{"formula": "orthorhombic SiSe2", "xc": "r2SCAN+D3(BJ)", "volume per atom [Å^3/atom]": 28.0, "experimental value": "volume 28.25 Å³/atom (diffraction)"}